Simulation summary

crystal	symmetry	experiment	theory	remark	result
Cs2PtO2	Cmcm	-	GGA-PBE	-	formation energy from the elements -0.91 eV/atom
Li7O2F3	P3m1, No. 156	-	r²SCAN	-	computed band gap 5.05 eV
Ag4MgSnTe4	R-3m, No. 166	-	HSEsol	-	computed smallest direct band-gap energy Eg,dir 1.29 eV; density 6.94 g/cm^3; energy relative to competing phases 14 meV/atom
PbCrO3	Imma, No. 74	-	r2SCAN+rVV10	-	volume 11.3 Å3/atom
Ra2NiRhO6	Fm-3m, No. 225	-	r2SCAN+U	-	formation energy from the elements -1.80 eV/atom
HoScPd	Pnma, No. 62	-	r²SCAN	4f moments left out	net magnetization 0.00 Bohr magnetons per atom
MnFePt2	Pmmm, No. 47	-	GGA-PBE	-	net magnetization 0.00 Bohr magnetons per atom
NaNiPO4·H2O	Pmn21, No. 31	-	r2SCAN+U+rVV10	-	volume 9.7 Å3/atom
RbSnBi	P63mc, No. 186	-	HSE	-	computed smallest direct band-gap energy Eg,dir 0.29 eV; density 5.54 g/cm^3; energy relative to competing phases -15 meV/atom
Hf2NbN3	P-3m1	-	r²SCAN	-	formation energy from the elements -1.64 eV/atom
Cs2Rb2SeS3	Pmm2, No. 25	-	HSE	-	computed smallest direct band-gap energy Eg,dir 2.55 eV
CaLa2ZrO6	P21, No. 4	-	HSE	-	computed band gap 5.95 eV
Li8Al4Te	R-3m, No. 166	-	GGA-PBE	-	density 2.18 g/cm^3; energy relative to competing phases 55 meV/atom; cohesive energy Ec 2.57 eV/atom; electronic density of states at the Fermi level N(EF) 0.16 per eV per atom
Ba3BeZr6Cl18	R-3c, No. 167	-	HSE	-	computed band gap 1.69 eV
Tb2Ru2CuSi	C2/m, No. 12	-	r²SCAN	-	formation energy from the elements -0.54 eV/atom
Li(NH3)I	Cmc21, No. 36	-	optB86b-vdW	-	density 2.61 g/cm^3; energy relative to competing phases -55 meV/atom
HgAu2SiTe4	I-4	-	r2SCAN+rVV10	-	rigidity modulus 8 GPa; Young's modulus 21.6 GPa
MnFeCoSi	F-43m, No. 216	-	HSE	-	bandgap calculated with the HSE06 hybrid functional 0.00 eV
RbAgO2	Cmcm, No. 63	-	GGA-PBE	-	density 4.14 g/cm^3; cohesive energy Ec 3.07 eV/atom
RaSrLuTaO6	I-4, No. 82	-	r²SCAN	-	volume 14.6 Å3/atom
RbAuSe	Pmma	RbAuSe (Cmcm): volume 31.76 Å³/atom (diffraction)	r²SCAN	-	volume 34.8 Å3/atom
Np2In5Sn	P4/mmm, No. 123	-	r²SCAN	-	net magnetization 0.00 Bohr magnetons per atom
LiBePS4	P-42c	-	r2SCAN+rVV10	-	net magnetization 0.00 Bohr magnetons per atom
CoMnSi2N4	I-4, No. 82	-	r²SCAN	-	density 4.56 g/cm^3; energy relative to competing phases 17 meV/atom; cohesive energy Ec 5.43 eV/atom
LuSb3O8	C2, No. 5	-	r2SCAN+rVV10	-	density 7.44 g/cm^3; energy relative to competing phases 54 meV/atom; cohesive energy Ec 5.05 eV/atom
Ti3VC2N2	I4/mmm, No. 139	-	r²SCAN	-	net magnetization 0.00 Bohr magnetons per atom
CeIr5Si2	Immm, No. 71	-	r²SCAN	-	net magnetization 0.04 Bohr magnetons per atom
KNiCoF6	P4mm, No. 99	-	r2SCAN+U	-	volume 13.6 Å3/atom
ordered In0.5Al0.5P	Pna21, No. 33	-	r2SCAN+rVV10	-	volume 22.8 Å3/atom
Mg2FeWO6	R3, No. 146	-	GGA-PBE	-	volume 10.8 Å3/atom
Sc2ZnGa	Cmcm, No. 63	-	r²SCAN	-	volume 18.7 Å3/atom
InZr2F9	P-3m1, No. 164	-	GGA-PBE	-	net magnetization 0.00 Bohr magnetons per atom